Crystal; Space group; System; Functional; Remark; Result; expt.
CsPt3RbS4; No. 42; (110) face, 8.3 Å film; GGA-PBEsol; -; surface energy σ 0.91 J/m²; -
In3PAsSb; P3m1; (11-20) surface, 4.3 Å film; PET-OMAD-S (machine-learned potential); -; surface energy σ 0.43 J/m²; -
HfSi2Ti; No. 166; -; GGA-PBEsol; -; mean magnitude of the group velocity on the Fermi surface 4.154 10⁵ m/s; -
Hf5N6Zr; No. 12; (100) face, 4.8 Å film; r²SCAN; -; computed bandgap 0.00 eV; -
Al2RhRu; -; (110) thin film, about 10 Å thick; PW91; -; density of states within about 0.2 eV of the Fermi energy 0.587 states/eV per atom; -
BaSrO2; R-3m; (11-20) surface, 5.7 Å film; GGA-PBE; -; "average distance from each atom to its closest neighbor 2.550 Å; film thickness t from the outermost nuclear positions 3.782 Å; shortest interatomic distance 2.494 Å"; -
MoO3-II; P21/m; sheet, 1 layer; GLLB-SC; -; computed lowest direct bandgap 4.041 eV; MoO3 (orthorhombic alpha-MoO3, Pnma): smallest direct gap = 3.2 eV (nanostructure, diffuse reflectance spectroscopy)
tiemannite (HgSe); -; (110) face, 8.7 Å film; r²SCAN; -; electron affinity 4.71 eV; -
Au3CsS2; No. 164; -; GGA-PBE; doubtful; average distance between Au and its 2 nearest neighbours 2.353 Å; -
C3Ta2Zr; No. 139; (001) face, 13.5 Å film; GGA-PBEsol; -; density of states within about 0.2 eV of the Fermi energy 0.341 states/eV per atom; -
C3HfNbW2; No. 160; point defect C_{i}^0, 28-atom cell, from the pure elements; PET-OMat-S (machine-learned potential); -; energy of formation -0.07 eV; -
GeN2OSi; No. 4; -; HSE06@PBE; -; computed lowest direct bandgap 5.416 eV; -
Cs2LiSbIBr5; Cm; -; PET-OMat-S (machine-learned potential); doubtful: the cell and its end members may not have kept one structure; Cs2LiSbBr6–Cs2LiSbI6 mixing energy (Amm2 endmembers as reference) -3.655 meV atom⁻¹; -
PdPtSi; No. 216; point defect Au_{Pd}, 1 in 8; TPSS; -; density of states within about 0.4 eV of the Fermi energy 0.418 states/eV per atom; -
N4Ti3W; No. 164; -; LDA; -; density of states within about 0.4 eV of the Fermi energy 0.436 states/eV per atom; -
HgPtSi2; No. 164; -; LDA; -; density of states within about 0.4 eV of the Fermi energy 0.370 states/eV per atom; -
Bi3Sr; -; (111) thin film, about 12 Å thick, with P for the outermost Bi; GGA-PBEsol; doubtful; density of states within about 0.2 eV of the Fermi energy 0.532 states/eV per atom; -
Ga3AsBi2; Imm2; (010) surface, 19.4 Å film; PBE+D4; doubtful: it includes the strain energy of another functional's geometry; surface energy σ 0.55 J/m²; -
HfN5TiZr3; No. 160; point defect V_{N}^0 (site 1 of 5), 40-atom cell, from the pure elements; LDA; doubtful; energy of formation 3.88 eV; -
AgCo; No. 187; -; RPBE; -; net magnetization 0.88 Bohr magnetons per atom; -
Ge4SSe2Te; Pm; neutral Ge vacancy (next to 2 Se and 1 Te), 32-atom cell; rVV10; -; "average outward breathing displacement of the defect's nearest neighbours -0.077 Å; maximum host-atom displacement 0.499 Å"; -
ZrTiSi4; Amm2; (010) surface, 5.4 Å film; GGA-PBE; -; surface energy σ 1.99 J/m²; -
AgAs2NiSr; No. 119; (100) face, 8.5 Å film; r²SCAN; -; density of states within about 0.2 eV of the Fermi energy 0.494 states/eV per atom; -
MoNb2ReS8; No. 25; -; GFN1-xTB (tight binding); doubtful: it relaxed to a cell whose proportions differ from the given one's by over 8%; computed bandgap 0.00 eV; -